SnGe2Si3N8 (Pm), +2.4% biaxial strain in the (010) plane, other dimensions held
functional: PET-MAD-S 1.6 (machine-learned potential)
strain energy per atom: 18.09 meV per atom
avg. in-plane stress (+ = tension): 9.854 GPa

WZ GaAs
functional: GFN1-xTB (tight binding)
Voigt–Reuss–Hill shear modulus: 30.18 GPa
VRH-averaged elastic modulus E: 76.75 GPa
total energy per atom referenced to the zinc-blende (B3) structure: 4.43 meV per atom
ν_VRH: 0.272
Vickers hardness predicted by an empirical model: 4.557 GPa
isotropic aggregate VP: 4.391 km/s
experiment: GaAs (F-43m): Young's modulus 117 GPa, Poisson's ratio 0.24, Knoop hardness 750 kgf/mm² (300 K), longitudinal speed of sound 5.24 km/s; GaAs (phase not stated): shear modulus 46.6 GPa (isotropic average)

CoNiSi4 (P4/nmm, tetragonal), +3.6% shear strain between [001] and [100]
functional: DFT (PBEsol)
avg. NN distance rNN: 2.283 Å
smallest first-neighbour distance of nickel: 2.290 Å
longest Ni–X distance (X = first-shell neighbor): 2.376 Å

Li2TiTeO6 (R3, rhombohedral)
functional: hybrid DFT (HSE06)
calculated smallest valence-to-conduction band gap at the same k-point: 4.397 eV
experiment: Li2TiTeO6 (Pnn2): band gap 3.67 eV

CrMoO6 (P21/m), -2.25% biaxial strain in the (001) plane
functional: rev-vdW-DF2
longest Mo–X distance (X = first-shell neighbor): 1.899 Å
out-of-plane strain ε⊥ for the (001) orientation: 3.762 %

W6PtCo (Pm-3, cubic), on the lattice of W6PtAl
functional: DFT (PBEsol)
total magnetic moment per atom: 0.23 Bohr magnetons per atom

ordered Ta0.5Nb0.5C (P-6m2, hexagonal), -1.2% biaxial strain in the (10-10) plane
functional: PET-OMAD-S (machine-learned potential)
V/N: 11.0 Å³/atom

wurtzite MgSe
functional: GLLB-SC
calculated band gap: 5.00 eV
experiment: MgSe (zincblende, F-43m): band gap 4.0 eV

h-ScN (P6_3/mmc, hexagonal)
functional: GW (G0W0@LDA)
calculated band gap: 1.57 eV
experiment: ScN (Fm-3m): band gap 0.9 eV

antiperovskite Ca3PbO, +1% uniaxial strain along [110]
functional: r2SCAN+rVV10
V/N: 22.8 Å³/atom
experiment: unstrained Ca3PbO (Pm-3m): volume 22.77 Å³/atom (diffraction)

delafossite CuInO2 (R-3m)
functional: DFT (PBE)
a-axis length: 3.360 Å
unit-cell edge length c: 17.47 Å
mass density: 6.138 g/cm3
avg. NN distance rNN: 1.938 Å
smallest first-neighbour distance of oxygen: 1.846 Å
longest O–X distance (X = first-shell neighbor): 1.846 Å
experiment: a = 3.29, c = 17.39 Å (3-layer polytype, powder)

CaHfMoO6 (F-43m, cubic)
functional: PET-MAD-S 1.6 (machine-learned potential)
V/N: 13.6 Å³/atom

WPtS2Se2, free-standing 2D crystal
functional: DFT (PBEsol)
calculated band gap: 0.00 eV

GeCr3MnO7 (P63)
functional: PBE+U
V/N: 11.2 Å³/atom

CsCl-type CoAl, -1% uniaxial strain along [111]
functional: EAM (force field)
strain energy per atom: 1.082 meV per atom
uniaxial stress σ (positive in tension): -3.215 GPa

β-MnO2, -1% biaxial strain in the (100) plane
functional: DFT (PBE)
N(E) within ~0.2 eV of EF: 0.183 states/eV per atom
maximum local spin moment: 2.494 μB
strain energy per atom: 0.980 meV per atom
avg. in-plane stress (+ = tension): -1.764 GPa
experiment: unstrained MnO2 (P42/mnm): ordered moment 2.34 μB (for Mn)